DFT results

According to HSE03, Ca₂GdIr intermetallic (Cmcm) has a magnetic moment of 1.82 Bohr magnetons per atom.
At the r²SCAN level, the platinum aluminum germanide Pt₄Al₅Ge (Cmmm) shows a DOS within ~0.2 eV of EF of 0.278 states/eV per atom.
According to PET-OMAD-S (machine-learned potential), the lead tin zinc selenide Pb₅SnZnSe₇ (R3m) (+1% uniaxial strain along [0001]) has an average volume per atom of 26.6 Å³/atom.
At the DFT-LDA level, MoS₂Se₄Sn₂ (P3m1) (at 4.5 GPa) shows a DOS within ~0.2 eV of EF of 0.196 states/eV per atom.
According to r²SCAN, In3Ga3PSb5 (Pm) (+2.4% uniaxial strain along [001], other dimensions held) has a strain energy Es of 5.031 meV per atom and a uniaxial normal stress (compression negative) of 2.261 GPa.
According to GGA-PBEsol, the hafnium nickel silicide HfNi₂Si₂ (I4/mmm) (+1.5% uniaxial strain along [100], other dimensions held) has a DOS within ~0.2 eV of EF of 0.516 states/eV per atom, a strain energy Es of 2.344 meV per atom and a uniaxial normal stress (compression negative) of 3.880 GPa.
According to SOGGA, Pt5Cu2Al7 (Cmmm) (-0.8% biaxial strain in the (001) plane) has an average volume per atom of 13.7 Å³/atom.
At the PET-OMat-S (machine-learned potential) level, ordered Sn₀.₁₂₅Si₀.₈₇₅ (R-3m) shows a formation enthalpy of 0.07 eV/atom.
At the GGA-PBEsol level, Ir₅Ni intermetallic (Cmmm) shows a theoretical Eg of 0.00 eV.
At the B3LYP level, LuOSi (R-3m) (+3.38% shear strain between [11-20] and [1-100]) shows a theoretical direct band gap of 2.129 eV, a strain energy Es of 4.178 meV per atom and a τ of 2.357 GPa.
According to r²SCAN, Ag₂Ba₂SSe₄Zr (Cm) has an electron band mass of 0.52 m₀.
At the HSE06+D3 level, F (Fmmm) (at 2 GPa) shows an electron band mass of 1.33 m₀.
At the PET-MAD-S 1.6 (machine-learned potential) level, Cu₂GeHgSe₂Te₂ (C2) shows a compression modulus of 53 GPa.
According to GGA-PBEsol, ZnInAsS (R3m) (on the lattice of CdInAsS) has an elastic stiffness constant C44 of 22.10 GPa, a ν (Hill average) of 0.236, a longitudinal wave speed cL in a polycrystal of 3.904 km/s, a transverse sound velocity vt of the polycrystalline aggregate of 2.296 km/s and a θD from the mean sound velocity of 253.8 K.
At the GGA-PBEsol level, Sc₂Fe₉Ga intermetallic (P4/mmm) shows a crystal density of 7.259 g/cm³, an avg. NN distance rNN of 2.546 Å, a cell parameter a of 3.622 Å, a lattice constant c of 11.55 Å and an avg. NN distance at the Fe site (12 neighbors) of 2.617 Å.
According to HISS, the barium uranium manganese sulfide Ba₂UMnS₆ (Fm-3m) (+1% uniaxial strain along [110]) has a maximum local spin moment of 4.148 μB.
According to PBEsol+DMFT, FePt₂Ga intermetallic (I4/mmm) (-2% uniaxial strain along [001]) has a theoretical Eg of 0.00 eV.
According to vdW-DF-cx, S₂Se₂SnW (P-3m1) (remark: doubtful: it includes the strain energy of another functional's geometry) has a formation enthalpy of -0.34 eV/atom.
According to GGA-PBEsol, GeO₆TaY (P312) (-2% biaxial strain in the (0001) plane) has a median ħω of optical transitions of 8.672 eV, a strain energy Es of 11.07 meV per atom and a mean in-plane stress (negative in compression) of -7.122 GPa.
According to PET-OMat-S+D3(BJ) (machine-learned potential), NpF3 (P63/m) has a VRH shear modulus G of 18.27 GPa, a Hill-averaged Young's modulus of 48.76 GPa, an elastic stiffness constant C11 of 58.01 GPa, an elastic stiffness constant C12 of 42.80 GPa, an elastic stiffness constant C13 of 31.41 GPa and an elastic stiffness constant C33 of 129.7 GPa.
At the PBEsol+U level, Sr2NiF6 (P-3m1) shows a magnetic moment of 0.22 Bohr magnetons per atom.
According to GGA-PBEsol, LiSc2OsO6 (P21/c) has a magnetic moment of 0.30 Bohr magnetons per atom.
According to GGA-PBEsol, FeRhPtAu5 (Pmm2) has a compression modulus of 192 GPa.
At the SevenNet-0+D3(BJ) (machine-learned potential) level, As₂BaO₆ (C2/c) (+1.5% uniaxial strain along [001], other dimensions held) shows a strain energy Es of 1.377 meV per atom and a uniaxial normal stress (compression negative) of 2.016 GPa.
According to r²SCAN, Au₂CdGeSe₂Te₂ (Fmm2) has an average volume per atom of 28.8 Å³/atom.
At the HISS level, Ni₄AgPdSn₈ intermetallic (C2/m) (-3% biaxial strain in the (001) plane) shows a DOS within ~0.4 eV of EF of 0.245 states/eV per atom and a mean in-plane stress (negative in compression) of -5.753 GPa.
At the SCAN level, Ge2Si (I4/mmm) (started as I4/mmm) shows a theoretical Eg of 0.00 eV.
According to PET-OMat-S+D3(BJ) (machine-learned potential), LiVPtHg intermetallic (F-43m) has a VRH shear modulus G of 23.41 GPa, a Hill-averaged Young's modulus of 66.64 GPa, an elastic stiffness constant C11 of 156.0 GPa, an elastic stiffness constant C12 of 138.7 GPa, an elastic stiffness constant C44 of 44.38 GPa and a ν (Hill average) of 0.423.
In experiments on NiNb2O6 (Pbcn), the volume is 11.09 Å³/atom (diffraction). At the HSE level, the nickel niobium oxide NiNb₂O₆ (P-42₁m) shows an average volume per atom of 11.3 Å³/atom.
At the HSE06+D3(BJ) level, C₁₂H₁₆HgN₂S₈ (C2/m) (remark: doubtful: it includes the strain energy of another functional's geometry) shows a formation enthalpy of 0.00 eV/atom.
According to r2SCAN50, Pb₆SSe₄Te (P3m1) has a theoretical Eg of 2.57 eV.
According to rev-vdW-DF2, ordered VSnS₂.₅Se₁.₅ (Pm) has a cell parameter a of 6.439 Å, a unit cell dimension b of 3.498 Å, a lattice constant c of 11.42 Å, a crystal density of 4.755 g/cm³, an avg. NN distance rNN of 2.442 Å and a conventional unit cell angle β of 91.19 degrees.